DFT results

PET-OMat-S (machine-learned potential) predicts that α-MnTe in P63/mmc (remark: not the ground state) has a formation energy of -0.1 eV per atom. Measurements on MnTe (P63/mmc) find a formation enthalpy of -26.2 kcal/mol, or -0.568 eV/atom (298 K, vaporisation measurements). r²SCAN+D4 gives Ba6KRb in P-6m2 (remark: doubtful: it includes the strain energy of another functional's geometry) a formation energy of 0.1 eV per atom. GGA-PBEsol gives CaO14Sn3Ta4 in R-3m a formation energy of -2.5 eV per atom. PBE+D3(BJ) gives 2H-CuGaO2 (remark: doubtful: it includes the strain energy of another functional's geometry) a formation energy of -1.3 eV per atom. GGA-PBEsol predicts that Co3Fe in Pm-3m has a formation energy of 0.0 eV per atom. GGA-PBEsol predicts that β-Li3O4P has a formation energy of -2.5 eV per atom. Measurements on it find a formation enthalpy of -2096 kJ/mol (powder, 298.15 K, evaluated thermochemical data). GGA-PBE gives Y2Sc4InGaN8 in Pm (remark: doubtful: it includes the strain energy of another functional's geometry) a formation energy of -1.5 eV per atom. r²SCAN gives AsGa2In2P3 in Cm a formation energy of -0.4 eV per atom. GGA-PBEsol predicts that NaBiSSe in R3m has a formation energy of -0.7 eV per atom. PET-OMAD-S (machine-learned potential) gives Cl2CsISn in P4/mmm a formation energy of -1.3 eV per atom. GGA-PBE predicts that GaInN12Sc10 in C2/m has a formation energy of -1.5 eV per atom. PBE+D3(BJ) gives Sb2S3 in C2/m a formation energy of -0.4 eV per atom. In experiments on Sb2S3 (phase not stated), the formation enthalpy is -33.9 kcal/mol (lilac form; from rhombic S). MACE-MPA-0+D3(BJ) (machine-learned potential) gives As2Br2HfTi in Pm a formation energy of -0.9 eV per atom. PET-OMAD-S (machine-learned potential) predicts that Nb2Se3 in P21/m has a formation energy of -0.9 eV per atom. LDA predicts that Al8Co4Ni2PtRh in I4/mmm (remark: doubtful: it includes the strain energy of another functional's geometry) has a formation energy of -0.7 eV per atom. vdW-DF-cx predicts that N4Sc3Ti in Pm-3m (remark: doubtful: it includes the strain energy of another functional's geometry) has a formation energy of -2.1 eV per atom. LAK gives LaLuO8Ta2 in P2 (remark: doubtful: it includes the strain energy of another functional's geometry) a formation energy of -3.6 eV per atom. r²SCAN+rVV10 predicts that an ultrathin sheet of Bi2Se3Te3Y2 in Cm (1L) (remark: doubtful: it includes the strain energy of another functional's geometry) has a formation energy of -1.1 eV per atom. revPBE gives CdSe3TeZn3 in Cm (remark: doubtful: it includes the strain energy of another functional's geometry) a formation energy of -0.5 eV per atom. SevenNet-l3i5 (machine-learned potential) gives thortveitite-type In2O7Si2 a formation energy of -2.2 eV per atom. SevenNet-0 (machine-learned potential) predicts that KZn4AsO3 in P-6m2 has a formation energy of -1.0 eV per atom. GGA-PBE predicts that Al3Ga2InN6 in Cm (remark: doubtful: it includes the strain energy of another functional's geometry) has a formation energy of -0.8 eV per atom. revPBE predicts that Cr2Te3 in R-3 (remark: doubtful: it includes the strain energy of another functional's geometry) has a formation energy of -0.2 eV per atom. LDA gives GeSi8Sn3 in C2 (remark: doubtful: it relaxed to a cell whose proportions differ from the given one's by over 8%) a formation energy of 0.1 eV per atom. r²SCAN predicts that MgN2Ti in Pnma (remark: doubtful: it includes the strain energy of another functional's geometry) has a formation energy of -1.6 eV per atom. MACE-MPA-0 (machine-learned potential) predicts that HfTiGa2As2 in C2 has a formation energy of -0.5 eV per atom. PET-OMAD-S+D3(BJ) (machine-learned potential) gives AsBrZr in P3m1 a formation energy of -1.0 eV per atom. vdW-DF-C09 gives Ba4BiSb in I4mm (remark: doubtful: it includes the strain energy of another functional's geometry) a formation energy of -0.9 eV per atom. GGA-PBEsol gives Pb2SbAs3O12 in P312 a formation energy of -1.3 eV per atom. r²SCAN gives C3N4Ti7 in R3m a formation energy of -1.6 eV per atom. GGA-PBE gives In2Te5 in I4/m a formation energy of -0.2 eV per atom. Experimentally, In2Te5 (phase not stated) has a formation enthalpy of -175.3 kJ/mol (298.15 K). r²SCAN predicts that GeO3SSi in P1 has a formation energy of -1.9 eV per atom.